Calculations on an iodine-for-sulfur substitution (IS) (next to 3 Hf) in Hf1 S2 Se2 Sn1 in #156 (1/8 substitution) with PBE+D3(BJ) yield a substitution energy of 0.73 eV.
Calculations on Ge1 N2 Zn1 in #160 with MACE-MPA-0+D3(BJ) (machine-learned potential) yield a volume of 11.8 Å³/atom. When Ge1 N2 Zn1 (Pna21) is measured, the volume is 11.40 Å³/atom (diffraction).
Calculations on Si substituting for N (site 1 of 4) in AlB5N6 in R3 (1 in 24) with PBEsol yield a calculated widest gap near the Fermi level of 2.261 eV and a calculated gap between filled and empty levels of 0.580 eV.
With r2SCAN, we obtain for S2 W1 in #194 (remark: doubtful: it includes the strain energy of another functional's geometry) an energy of formation of -0.93 eV/atom. When it is measured, the formation enthalpy is -259.41 kJ/mol (298 K).